Computed values

rhombohedral In2P2S6 [R3] | r2SCAN+rVV10 | ρ: 3.32 g/cm3 | decomposition energy (negative if stable): 132 meV atom⁻¹ | cohesive energy: 3.49 eV atom⁻¹
MnP-type PdSi [Pnma] | DFT (r2SCAN) | solar absorption efficiency of a flat surface: 45 % | plasmonic figure of merit −ε′/ε″ at 633 nm: 0.00 | reflectance (633 nm): 47 % | visible light transmittance of a film 10 nm thick: 25 % | polarization-dependent reflectance difference (633 nm): 8 points | mean imaginary relative permittivity ε″ due to interband transitions in the 800–2500 nm range: 17.6
rhombohedral KInBr2 [R-3m] | r2SCAN+rVV10 | ρ: 3.68 g/cm3 | decomposition energy (negative if stable): 46 meV atom⁻¹ | cohesive energy: 2.95 eV atom⁻¹
hexagonal Ti2Ta2Cu3 [P6/mmm] | linear response in PBEsol | dimensionless e-ph coupling constant: 0.60
tetragonal Ba2Mg2Hg [I4/mmm] | DFT (r2SCAN) | photon-energy span of the hyperbolic band: 0.00 eV | C*: 10 | CIELAB L*: 85 | a*: -1 | color coordinate b*: 10 | smallest principal value of ħω_p: 3.01 eV
monoclinic LiNbO2F2 [C2] | r2SCAN+rVV10 | net spin moment: 0.00 μB/atom
rhombohedral lead zirconium oxide [R3m] | DFT-LDA | largest e_33 over all crystal orientations: 3.93 C/m² | highest longitudinal piezoelectric charge constant: 35.1 pC/N | piezoelectric voltage coefficient g_33 along the direction of its maximum: 64.3 mV m/N | largest shear piezoelectric strain constant: 78.1 pC/N | piezoelectric d coefficient for hydrostatic loading: 8.1 pC/N | maximum electromechanical coupling coefficient k_t²: 16.2 %
cubic barium samarium tantalate [Pn-3] | hybrid DFT (HSE06) (remark: 4f levels left out) | calculated E_g: 4.96 eV
orthorhombic CaBe2BN3 [Amm2] | hybrid DFT (HSE06) | calculated E_g: 3.13 eV
hexagonal Th3GeC2 [P63/mmc], wavelength: 633, thickness: 10 | DFT (PBEsol) | smallest principal value of ħω_p: 2.16 eV | second-highest principal plasma energy divided by the highest: 1 | reflectance (633 nm): 54 % | plasmonic figure of merit −ε′/ε″ at 633 nm: 0.09 | CIELAB L*: 75 | a*: 4
hexagonal lanthanum(III) oxide [P-3m1] | DFT (r2SCAN) | κ_L (avg., isotopically pure, 300 K, r2SCAN-BTE): 4.07 W m-1 K-1 | four-phonon scattering rate of heat-carrying phonons normalized to their total rate at 300 K (Boltzmann equation, r2SCAN functional): 16 %
Tm4IrHg3 [Im-3m] | DFT (r2SCAN) (remark: 4f moments left out) | net spin moment: 0.00 μB/atom
monoclinic AlWO4 [C2/m], gap: HSE06, wavelength: 589, thickness: 500 | r2SCAN with independent particles and HSE06's gap | α(589 nm): 0.00 per μm | maximum theoretical power conversion efficiency (PCE) of a solar absorber layer 500 nm thick: 9.7 % | ion-clamped dielectric constant within the independent-particle approximation (IPA): 5.36
V2CuSi2 [Immm] | DFT (r2SCAN) | net spin moment: 0.00 μB/atom
K2TiOS2 [C2/c] | r2SCAN+rVV10 | net spin moment: 0.00 μB/atom
monoclinic barium azide [P21/m] | DFT (r2SCAN) | E_form: -0.23 eV atom⁻¹; vs expt.: formation enthalpy = -0.0329 eV/atom (298 K)
orthorhombic LaRuP [Pnma] | BEEF-vdW | E_form: -0.91 eV atom⁻¹
chalcopyrite AgAlSe2 [I-42d] | hybrid DFT (HSE06) | calculated smallest direct band-gap energy E_g,dir: 2.34 eV; vs expt.: band gap = 2.55 eV
monoclinic NaCa2ScO4 [Cm] | r2SCAN+rVV10 | net spin moment: 0.00 μB/atom
monoclinic lithium uranate [C2/m] | hybrid DFT (HSE06) | calculated E_g: 3.95 eV
rhombohedral LiBiS2 [R-3m] | hybrid DFT (HSE06) | calculated smallest direct band-gap energy E_g,dir: 2.02 eV
monoclinic bismuth monobromide [C2/m] | rev-vdW-DF2 | ρ: 6.82 g/cm3 | decomposition energy (negative if stable): 23 meV atom⁻¹
Hg3TeO6 [Ia-3] | hybrid DFT (HSE06) | calculated E_g: 2.54 eV
rhombohedral CaScAl4 [R-3m] | DFT (r2SCAN) | E_form: -0.43 eV atom⁻¹
monoclinic CaCdZnP2 [P21/m] | r2SCAN, averaged at 300 K | direction-averaged hole mass: 0.41 mₑ
orthorhombic Ca3PtN [Cmcm] | r2SCAN+rVV10, for the best-conducting or the mean polarisation (remark: above a zero of ε1 at 1.88 eV that is too damped to count) | lowest plasmon energy ħω_p (highest-conductivity or averaged polarization): 10.31 eV
cubic palladium ditelluride [Pa-3], wavelength: 250, thickness: 10 | DFT (PBEsol) | color coordinate b*: 7 | C*: 7 | solar absorption efficiency of a flat surface: 35 % | visible light transmittance of a film 10 nm thick: 21 % | photon-energy span of the hyperbolic band: 0.00 eV | polarization-dependent reflectance difference (250 nm): 0 points
2H-LiNbS2 [P63/mmc] | DFT (r2SCAN) | ρ: 4.29 g/cm3 | decomposition energy (negative if stable): -61 meV atom⁻¹ | cohesive energy: 4.98 eV atom⁻¹
Y2PtZn [Fm-3m] | anisotropic Eliashberg theory in PBEsol | anisotropic Eliashberg T_c: 0.2 K
orthorhombic Hf2O [Pnnm] | DFT (r2SCAN) | E_form: -1.92 eV atom⁻¹
tetragonal SrRh2P4 [I4/mmm] | DFT (r2SCAN) | E_form: -0.85 eV atom⁻¹
trigonal InTa2S4 [P3m1] | r2SCAN+rVV10 | net spin moment: 0.00 μB/atom